Computed values

crystal; space group; method; remark; result; experiment
Al5S6; C2/m, #12; DFT-r2SCAN; -; "D_calc 2.853 g/cm³; mean NN distance 2.428 Å; cell length a 6.169 Å; b-axis lattice constant 10.64 Å; lattice parameter c 6.161 Å; lattice angle β of the conventional cell 109.6 degrees"; -
KCsGe2Sb2; P3m1, #156; DFT-r2SCAN; -; "D_calc 4.519 g/cm³; mean NN distance 3.027 Å; cell length a 4.200 Å; lattice parameter c 13.49 Å; average distance from the Sb site to its 3 nearest neighbors 2.750 Å"; -
C10H8As3O6V; C2, #5; r²SCAN+D3(BJ); -; "D_calc 2.298 g/cm³; mean NN distance 1.282 Å; cell length a 10.05 Å; b-axis lattice constant 14.25 Å; lattice parameter c 6.526 Å; lattice angle β of the conventional cell 129.4 degrees"; -
lanthanum chromate(V) (LaCrO4); C2/c, #15; DFT-r2SCAN; -; "D_calc 5.261 g/cm³; mean NN distance 1.847 Å; cell length a 7.336 Å; b-axis lattice constant 11.96 Å; lattice parameter c 5.187 Å; lattice angle β of the conventional cell 135.0 degrees"; -
Sn3In3Cu4Sb2; R3m, #160; DFT-r2SCAN; -; "D_calc 7.561 g/cm³; mean NN distance 2.740 Å; cell length a 4.542 Å; lattice parameter c 44.18 Å; average distance from the Cu site to its 8 nearest neighbors 2.776 Å"; -
Li5Si; P-62m, #189; DFT-r2SCAN; -; "D_calc 1.097 g/cm³; mean NN distance 2.658 Å; cell length a 4.897 Å; lattice parameter c 4.577 Å; average distance from the Li site to its 12 nearest neighbors 2.834 Å"; -
ZnSc6S2; P-62m, #189; DFT-r2SCAN; -; "D_calc 3.853 g/cm³; mean NN distance 2.767 Å; cell length a 7.324 Å; lattice parameter c 3.705 Å; average distance from the S site to its 9 nearest neighbors 2.838 Å"; -
Ba3ZnAlSn2; Imm2; DFT-r2SCAN; -; "D_calc 4.932 g/cm³; mean NN distance 3.068 Å; cell length a 4.666 Å; b-axis lattice constant 5.188 Å; lattice parameter c 20.63 Å; average distance from the Zn site to its 3 nearest neighbors 2.670 Å"; -
ZnPb2Sn3Te5Se; Cm; DFT-r2SCAN; -; "D_calc 6.476 g/cm³; mean NN distance 2.890 Å; cell length a 20.31 Å; b-axis lattice constant 4.433 Å; lattice parameter c 9.250 Å; lattice angle β of the conventional cell 107.0 degrees"; -
GaAu2RhSc4; R-3m, #166; DFT-r2SCAN; -; "D_calc 8.337 g/cm³; mean NN distance 2.826 Å; cell length a 4.727 Å; lattice parameter c 23.05 Å; average distance from the Rh site to its 8 nearest neighbors 2.841 Å"; -
Ag3Ni12Co; P4/mmm, #123; DFT-r2SCAN; -; "D_calc 9.598 g/cm³; mean NN distance 2.513 Å; cell length a 3.624 Å; lattice parameter c 14.32 Å; average distance from the Ag site to its 12 nearest neighbors 2.579 Å"; -
Tl4Hg2SeTe; P2/m, #10; DFT-PBEsol; -; "D_calc 9.730 g/cm³; mean NN distance 3.105 Å; cell length a 6.723 Å; b-axis lattice constant 4.720 Å; lattice parameter c 8.347 Å; lattice angle β of the conventional cell 113.3 degrees"; -
Ti4TaS6Se4; P3m1, #156; r²SCAN+rVV10; -; "D_calc 4.784 g/cm³; mean NN distance 2.473 Å; cell length a 3.452 Å; lattice parameter c 29.63 Å; average distance from the Ti site to its 6 nearest neighbors 2.469 Å"; -
AlMn2WB4; Pmmm, #47; DFT-r2SCAN; -; "D_calc 8.154 g/cm³; mean NN distance 1.977 Å; cell length a 2.981 Å; b-axis lattice constant 3.056 Å; lattice parameter c 8.136 Å; average distance from the W site to its 12 nearest neighbors 2.360 Å"; -
titanium disilicide (TiSi2); P6422, #181; DFT-r2SCAN; -; "D_calc 4.113 g/cm³; mean NN distance 2.564 Å; cell length a 4.710 Å; lattice parameter c 6.559 Å; average distance from the Ti site to its 10 nearest neighbors 2.666 Å"; "TiSi2 (P6422): a = 4.69, c = 6.49 Å (film, Bragg-Brentano X-ray diffraction); TiSi2 (orthorhombic, Fddd): density 4 g/cm³"
Co3Pd; P-6m2, #187; DFT-PBEsol; -; "D_calc 10.14 g/cm³; mean NN distance 2.453 Å; cell length a 2.565 Å; lattice parameter c 8.142 Å; average distance from the Pd site to its 12 nearest neighbors 2.593 Å"; -
Ag5Y; C2/m, #12; DFT-r2SCAN; -; "D_calc 9.001 g/cm³; mean NN distance 2.936 Å; cell length a 9.455 Å; b-axis lattice constant 4.109 Å; lattice parameter c 6.248 Å; lattice angle β of the conventional cell 107.2 degrees"; -
Ga2Mg5Ca; Immm, #71; DFT-r2SCAN; -; "D_calc 2.744 g/cm³; mean NN distance 2.815 Å; cell length a 4.126 Å; b-axis lattice constant 8.377 Å; lattice parameter c 10.54 Å; average distance from the Ca site to its 4 nearest neighbors 3.210 Å"; -
VTiMgO4; Cm, #8; DFT-r2SCAN; not the ground state; "D_calc 4.275 g/cm³; mean NN distance 1.976 Å; cell length a 10.65 Å; b-axis lattice constant 2.943 Å; lattice parameter c 5.192 Å; lattice angle β of the conventional cell 116.7 degrees"; -
AlGa2P3; Cm, #8; DFT-r2SCAN; -; "D_calc 3.532 g/cm³; mean NN distance 2.362 Å; cell length a 16.81 Å; b-axis lattice constant 3.862 Å; lattice parameter c 7.723 Å; lattice angle β of the conventional cell 103.3 degrees"; -
Ni5RuSi6; Pmm2, #25; DFT-PBEsol; -; "D_calc 6.713 g/cm³; mean NN distance 2.327 Å; cell length a 2.957 Å; b-axis lattice constant 3.294 Å; lattice parameter c 14.30 Å; average distance from the Ru site to its 6 nearest neighbors 2.427 Å"; -
Mo2Ni2Si3Ge; P4mm, #99; DFT-r2SCAN; -; "D_calc 7.511 g/cm³; mean NN distance 2.528 Å; cell length a 3.035 Å; lattice parameter c 11.19 Å"; -
Mn5B2; C2/c, #15; DFT-r2SCAN; doubtful; "D_calc 6.585 g/cm³; mean NN distance 2.120 Å; cell length a 11.63 Å; b-axis lattice constant 4.774 Å; lattice parameter c 5.433 Å; lattice angle β of the conventional cell 97.80 degrees"; -
PdCuIr10; P-6m2, #187; DFT-PBEsol; -; "D_calc 20.71 g/cm³; mean NN distance 2.673 Å; cell length a 2.715 Å; lattice parameter c 26.28 Å; average distance from the Ir site to its 12 nearest neighbors 2.703 Å"; -
Ga2In5SbN8; P3m1, #156; DFT-r2SCAN; -; "D_calc 6.583 g/cm³; mean NN distance 2.088 Å; cell length a 3.461 Å; lattice parameter c 23.04 Å; average distance from the Sb site to its 4 nearest neighbors 2.291 Å"; -
In4BN4Sb; R3m, #160; r²SCAN+rVV10; -; "D_calc 6.542 g/cm³; mean NN distance 2.042 Å; cell length a 3.301 Å; lattice parameter c 52.27 Å; average distance from the B site to its 4 nearest neighbors 1.843 Å"; -
Ni3Ag7; C2/m, #12; DFT-r2SCAN; -; "D_calc 10.18 g/cm³; mean NN distance 2.702 Å; cell length a 14.19 Å; b-axis lattice constant 3.929 Å; lattice parameter c 5.573 Å; lattice angle β of the conventional cell 102.2 degrees"; -
tin selenide (SnSe); R-3m, #166; r²SCAN+rVV10; -; "D_calc 5.726 g/cm³; mean NN distance 2.732 Å; cell length a 4.050 Å; lattice parameter c 24.22 Å; average distance from the Sn site to its 6 nearest neighbors 3.001 Å"; SnSe (orthorhombic, Pnma): density 6.18 g/cm³
TiVMoN3; P3m1; DFT-PBEsol; -; "D_calc 7.108 g/cm³; mean NN distance 2.074 Å; cell length a 2.924 Å; lattice parameter c 7.470 Å; average distance from the Mo site to its 6 nearest neighbors 2.158 Å"; -
Ni3Ge; Fm-3m, #225; DFT-PBEsol; -; "D_calc 9.373 g/cm³; mean NN distance 2.428 Å; cell length a 5.607 Å; average distance from the Ni site to its 8 nearest neighbors 2.428 Å"; -
SnV2Te3Se3; P3m1; rev-vdW-DF2; -; "D_calc 6.258 g/cm³; mean NN distance 2.663 Å; cell length a 3.645 Å; lattice parameter c 19.38 Å; average distance from the V site to its 6 nearest neighbors 2.627 Å"; -
Fe9Y2Lu; R-3m, #166; DFT-PBEsol; -; "D_calc 8.430 g/cm³; mean NN distance 2.511 Å; cell length a 4.951 Å; lattice parameter c 23.81 Å; average distance from the Lu site to its 20 nearest neighbors 3.073 Å"; -